Co₅Pd (#164), at 15 GPa | PBEsol | electronic DOS in a window of about ±0.2 eV centered on the Fermi energy 1.042 states/eV per atom | near-E_F spin polarization -68.38 % | maximum spin magnetic moment on a single atom 1.721 μ_B
Ni₅SiAs (#123) | HSE06 | computed band gap E_g 0.0 eV
Hg2SnPbAs4 (I-42m), on the lattice of Hg2SnGeAs4 | TM | electronic DOS in a window of about ±0.2 eV centered on the Fermi energy 0.116 states/eV per atom
W3MoS2Se6 (P3m1), +0.75% biaxial strain in the (0001) plane | GFN1-xTB (tight binding) (remark: doubtful: it relaxed to a cell whose proportions differ from the given one's by over 8%) | computed direct gap E_g,dir 1.043 eV
AgInTe₂ (#122) | r²SCAN | min. optical phonon freq. at Γ (imag. as negative) 29.05 cm-1
Ba₂SrSiCl₂ (#71) | r2SCAN+rVV10 | volume 34 Å³/atom
Ba₄RhAsBrCl (#10) | sX-LDA (remark: doubtful: it includes the strain energy of another functional's geometry) | excess enthalpy over a mechanical mixture of P2/m Ba₄RhAsBr₂ and P2/m Ba₄RhAsCl₂ -2.586 meV per atom
MgV2O5 (Cmcm) | HISS | computed band gap E_g 4.8 eV
RhNiSb (#129) | HSEsol | electronic DOS in a window of about ±0.2 eV centered on the Fermi energy 0.112 states/eV per atom
SrLa₂YRu (#123) | MACE-MPA-0 (machine-learned potential) | volume 36 Å³/atom
CdZn₂Se₃ (#44), at 2 GPa | HISS | computed direct gap E_g,dir 2.502 eV
beta-cristobalite AlPO₄ (#216) | PBEsol | volume 18 Å³/atom [experiment: AlPO4 (P3121): volume = 12.86 Å³/atom (diffraction)]
Y₂ScInN₄ (#65), at 5 GPa | DD-RSH-CAM | computed direct gap E_g,dir 1.907 eV
Cs₂Na₂OI₂ (#139) | PBEsol | compression modulus 13 GPa
hexagonal close-packed Rh | r²SCAN | unit-cell parameter a 2.704 Å | c-axis length 4.349 Å | mass per unit volume 12.41 g/cc | mean nearest-neighbor separation 2.677 Å | shortest Rh nearest-neighbour distance 2.677 Å | maximum first-shell bond length around rhodium 2.704 Å [experiment: Rh (Fm-3m): density = 12.42 g/cm³ (293 K, X-ray)]
Sn3Si5 (R3m), at 4 GPa | HSEsol | volume 24 Å³/atom
PtCu₃Al₄ (#123) | MACE-MPA-0 (machine-learned potential) | c11 112.2 GPa | c12 133.5 GPa | c13 118.8 GPa | c33 201.7 GPa | c44 74.56 GPa
Pt4TeS3Se4 (Cm) | r2SCAN+D3(BJ) | computed band gap E_g 0.0 eV
In₄GaN₅ (#44) | LDA | ΔH_f -0.3 eV atom⁻¹
CsZnSbBr₄Cl₂ (#5) | PET-OMat-S (machine-learned potential) | polycrystalline shear wave velocity 1.083 km s⁻¹ | θ_D from the mean sound velocity 107.6 K
MgIn2Se4 (I-42m) | EV93 | computed direct gap E_g,dir 1.691 eV
HgZn₃SeTe₃ (#156) | HSE06 | computed band gap E_g 0.7 eV
stannite Cu₂ZnGeS₄ (#121), [001] axis strained uniaxially by +0.8% | HISS | volume 19 Å³/atom
TiCu2Sn (P4/mmm), on the lattice of TiCu2Ge | PBEsol | electron-phonon resistivity at 300 K 17 uOhm cm
Cu₂AlBSe₄ (#82) | SevenNet-l3i5+D3(BJ) (machine-learned potential) | min. optical phonon freq. at Γ (imag. as negative) 50.58 cm-1
CaMg₃AsSe₂Cl (#71) | PBEsol | hole effective mass (harmonic mean over directions) 0.525 m_0 | Voigt–Reuss–Hill shear modulus 32.32 GPa | Young's modulus E in the Hill approximation 79.98 GPa | max. Γ phonon freq. (computed cell) 275.6 cm-1 | excess enthalpy over a mechanical mixture of I4/mmm Ca₄AsSe₂Cl and I4/mmm Mg₄AsSe₂Cl 22.88 meV per atom | ν (Hill average) 0.237
Cs₂NaRhCl₆ (#225) | TASK (remark: doubtful) | hole effective mass (harmonic mean over directions) 3.980 m_0
CaAg2Ge (R-3m) | PBEsol | ΔH_f -0.2 eV atom⁻¹
Na₂HOCl (#11) | MACE-MPA-0 (machine-learned potential) | volume 16 Å³/atom
Be4ZrTi (Immm) | PET-MAD-S 1.6 (machine-learned potential) | volume 13 Å³/atom
MnCo₇ (#123) | PBEsol | ν (Hill average) 0.264 | longitudinal sound velocity v_l (polycrystalline) 6.198 km s⁻¹ | polycrystalline shear wave velocity 3.510 km s⁻¹ | θ_D from the mean sound velocity 532.2 K
PdNi2Ga (P4/mmm), +1.6% biaxial strain in the (110) plane | PET-OMat-S (machine-learned potential) | min. optical phonon freq. at Γ (imag. as negative) 106.1 cm-1